Computed values

| Compound | Symmetry | System | Method | Remark | Maximum zone-center phonon frequency (no LO-TO splitting) [1/cm] | measured |
|---|---|---|---|---|---|---|
| alpha-As₂Se₃ | - | -3% uniaxial deformation along [001] | MACE-MPA-0+D3(BJ) (machine-learned potential) | doubtful: it relaxed to a cell whose proportions differ from the given one's by over 8%; without LO-TO splitting | 254 | - |
| AgAuCl4 | C2/c | +1% biaxial strain in the (001) plane | HSE06+D3(BJ) | without LO-TO splitting | 365 | - |
| Au₃HgTa₄Zr₄ | I4mm | - | MACE-MPA-0 (machine-learned potential) | without LO-TO splitting | 176 | - |
| Ruddlesden-Popper Ba2SnO4 | I4/mmm | +3% uniaxial strain along [100] | DFT (r2SCAN) | without LO-TO splitting | 627 | - |
| AgPbSb | F-43m | - | DFT-PBEsol | without LO-TO splitting | 106 | - |
| CuAuSr₂ | Fm3̄m | - | hybrid DFT (HSE06) | without LO-TO splitting | 129 | - |
| CdZn2SeTeS | Cm | - | PET-OMat-S (machine-learned potential) | without LO-TO splitting | 280 | - |
| Bi₃SbSe₂Te₄ | R3m | under uniaxial strain of +1.5% in the [11̄00] direction, other dimensions fixed | r2SCAN+D3(BJ) | without LO-TO splitting | 172 | - |
| ilmenite-type MgGeO3 | R-3 | -3% uniaxial strain along [0001] | r2SCAN+D3(BJ) | without LO-TO splitting | 741 | unstrained MgGeO3 (R-3): highest zone-centre phonon = 719 cm⁻¹ (powder, 293 K, Raman spectroscopy) |
| β-PbO2 | P42/mnm | - | DFT (r2SCAN) | without LO-TO splitting | 640 | highest zone-centre phonon = 653 cm⁻¹ (Raman) |
| Cs₂H₂FBr₃ | Fmm2 | - | DFT (r2SCAN) | without LO-TO splitting | 3059 | - |
| MnBaAs | P4/nmm | - | DFT (r2SCAN) | doubtful: it relaxed to a cell whose proportions differ from the given one's by over 8%; without LO-TO splitting | 205 | - |
| PtSbTe | Pmn21 | - | DFT-PBEsol | without LO-TO splitting | 189 | - |
| HgRb₂GeSe₄ | I4̄2m | biaxially strained by -1.5% in the (100) plane | DFT-PBEsol | without LO-TO splitting | 265 | - |
| LuCaNaH₆ | P6̄ | external pressure of 2.5 GPa | Hartree-Fock | without LO-TO splitting | 1341 | - |
| TiAu3 | Pm-3m | - | DFT (LDA) | without LO-TO splitting | 166 | - |